DFT results

PBE+D3(BJ) run on titanium disulfide (TiS2) (space group P-3m1) finished: volume = 17.9 Å³ per atom; vs expt.: volume 19.14 Å³/atom (diffraction)
r2SCAN run on (11-20)-oriented Al4PAs2Sb surface (space group P3m1), 4.1 Å slab finished: ionization energy = 5.81 eV
PBEsol run on MgCu4Sn (space group F-43m), Zn substituting for Cu, 1 in 16 finished: lattice constant a = 6.988 Å, mean distance from the doped site to its 6 nearest neighbours = 2.465 Å, change in volume per atom = 0.763 %
MACE-MPA-0+D3(BJ) (machine-learned potential) run on GaAlIn2O6 (space group R3), In_Al⁰, 40-atom cell, chemical potentials of the pure elements finished: formation energy = 3.86 eV
PBEsol run on Co3Ti3Ge2Si (space group P3), Co_Ge⁰ (next to 3 Co and 6 Ti), 27-atom host supercell finished: mean outward shift of the defect site's first shell of neighbours = -0.083 Å, largest shift of a host atom = 0.146 Å
PBEsol run on Ni2Co5Fe7 (space group Cmmm) finished: magnetic moment = 2.13 μB per atom
WC run on NiPtHf2Ge2 (space group R3m), Al_Ge (4-fold site), 1 in every 8 substituted finished: theoretical widest gap near the Fermi level = 0.674 eV, theoretical gap between filled and empty levels = 0.000 eV
PBEsol run on Sn2GeSiO8 (space group Cmmm), v_O⁰ (next to 1 Ge, 1 Si and 1 Sn), 24-atom host supercell finished: mean outward shift of the defect site's first shell of neighbours = -0.171 Å, largest shift of a host atom = 0.786 Å
PBEsol run on cubic cadmium telluride finished: shear modulus (Hill average) = 13.89 GPa, Young's modulus (Hill average) = 37.48 GPa, elastic constant C11 = 52.61 GPa, elastic constant C12 = 35.93 GPa, elastic constant C44 = 19.55 GPa, Poisson's ratio (Hill average) = 0.349; vs expt.: shear modulus 14.2 GPa, Young's modulus 35.9 GPa (ceramic, 298 K, hot pressed), C11 53.5 GPa (cubic), C12 36.5 GPa (cubic, single crystal, 300 K, ultrasonic or resonance frequency), C44 20.18 GPa (293 K), Poisson's ratio 0.41 (zincblende)
PW91 run on titanium (Ti) (space group Fm-3m), (001) facet, 12.3 Å slab (remark: doubtful: it includes the strain energy of another functional's geometry) finished: surface energy = 1.60 J/m²; vs expt.: Ti (P63/mmc): mean surface energy 1.7 J/m²
LDA run on VTiPb2O6 (space group P4/mmm) finished: bulk modulus = 213 GPa
r2SCAN run on nickel(III) oxide (Ni2O3) (space group R-3c), (0001) facet, 6.6 Å slab finished: largest spin moment on one atom = 1.225 μB
PBEsol run on (11-20)-oriented CoRh surface (space group P-6m2), 3.9 Å slab finished: largest spin moment on one atom = 1.977 μB
r2SCAN run on MoTaTeSe3, sheet finished: theoretical band gap = 0.00 eV
r2SCAN run on (101)-oriented tetragonal lanthanum oxychloride surface (space group P4/nmm), 14.2 Å slab finished: electron affinity = 1.94 eV
LDA run on RbLaF4 (space group R-3m) (remark: doubtful) finished: electron effective mass = 0.53 electron masses